We ran PBE+D3(BJ) on WReSe4 (space group No. 187) and found that its magnetic moment is 0.06 μ_B/atom. When LiBiI4 (space group No. 74) (-0.5% isotropic strain within the (001) plane) is calculated with PBE+D3(BJ) (remark: doubtful), the direction-averaged hole mass m_h (harmonic mean) is 0.813 m0. When a 2D sheet of MoSSe (keeping the ZrSSe lattice) is calculated with PET-OMAD-S (machine-learned potential), the wavenumber of the lowest-lying optical phonon at the Brillouin zone centre (negative if imaginary) is 56.98 cm-1. We ran GFN1-xTB (tight binding) on 2H-carborundum ([0001] axis strained uniaxially by +1%) and found that its atomic volume is 11.4 Å3/atom. As measured, unstrained SiC (P63mc) has a volume of 10.34 Å³/atom (diffraction). We ran DFT-PBEsol on Pb2ZrTiO6 (space group I4/m) (-1.5% biaxial strain in the (001) plane) (remark: doubtful) and found that its direction-averaged hole mass m_h (harmonic mean) is 0.449 m0. When GST-124 (space group No. 160) is calculated with rev-vdW-DF2, the atomic volume is 31.2 Å3/atom. When MgS2 (space group No. 166) (sheared by +1.5% between the [0001] and [1-100] axes) is calculated with DFT-PBEsol, the wavenumber of the lowest-lying optical phonon at the Brillouin zone centre (negative if imaginary) is 158.8 cm-1. We ran HSE06@PBE on a 2D sheet of ZrSnN2Cl2 (biaxial strain ε_∥ = -2%) and found that its theoretical direct band gap is 2.965 eV. We ran DFT-PBE on ZB gallium monoarsenide ([110] axis strained uniaxially by +3%) (remark: without LO-TO splitting) and found that its highest-frequency Γ mode without LO–TO splitting is 255 cm-1. Measurements on unstrained GaAs (F-43m) find a highest zone-centre phonon of 269.1 cm⁻¹ (polycrystal, 295 K, micro-Raman). We ran DFT-PBE on PbFeO2 (space group P4/mmm) and found that its magnetic moment is 0.80 μ_B/atom. When perovskite TbNiO3 (space group No. 62) is calculated with DFT (r2SCAN) (remark: 4f levels left out), the theoretical band gap on the k-point mesh, which may exceed the true gap (0 if below 0.1 eV) is 0.00 eV. We ran MACE-MPA-0 (machine-learned potential) on AuAg9InSb (space group No. 6) and found that its formation energy is -0.02 eV per atom. When Cr2HF (space group No. 115) (P = 6 GPa) is calculated with DFT-PBEsol (remark: not the ground state), the D(E) averaged from about 0.2 eV below to about 0.2 eV above E_F is 1.157 states/eV per atom, the near-E_F spin polarization is 40.08 % and the largest atomic spin magnetic moment is 1.645 Bohr magnetons. We ran HSE06@PBE on BaSrHf2O6 (space group No. 65) and found that its theoretical direct band gap is 5.569 eV. We ran DFT (r2SCAN) on Nb2CuAl (space group Pmmm) (remark: without LO-TO splitting) and found that its highest-frequency Γ mode without LO–TO splitting is 352 cm-1. When WSiO4 (space group No. 113) is calculated with GW (G₀W₀@PBE), the theoretical direct band gap is 0.516 eV. When WTiSe2Te2 (space group No. 156) is calculated with PBE+rVV10L, the D(E) averaged from about 0.2 eV below to about 0.2 eV above E_F is 0.413 states/eV per atom. We ran DFT-PBE on In3PAsSb (space group No. 44) (+0.75% isotropic strain within the (001) plane) and found that its atomic volume is 30.6 Å3/atom. We ran DFT-PBE on ZrTi3Si2Ge2 (space group No. 47) and found that its D(E) averaged from about 0.2 eV below to about 0.2 eV above E_F is 0.588 states/eV per atom. We ran DFT-PBE on TiIrSi2 (space group P21/m) (+2.25% uniaxial strain along [001], other dimensions held) and found that its theoretical electronic band gap is 0.00 eV. When Sc3InN4 (space group P-43m) is calculated with GW (G₀W₀@PBEsol), the theoretical direct band gap is 2.938 eV. We ran DFT (r2SCAN) on Cs2LiBiBr6 (space group No. 123) and found that its theoretical direct band gap is 0.919 eV. We ran DFT-PBEsol on 2H-elemental silicon (+1.2% isotropic strain within the (0001) plane) (remark: without LO-TO splitting) and found that its highest-frequency Γ mode without LO–TO splitting is 497 cm-1. When unstrained Si (4-layer polytype, P63/mmc) is measured, the highest zone-centre phonon is 516 cm⁻¹ (powder, Raman at room temperature). We ran DFT-PBE on Zn5SSe2Te2 (space group R3m) (+1.2% uniaxial strain along [11-20]) and found that its theoretical electronic band gap is 0.35 eV.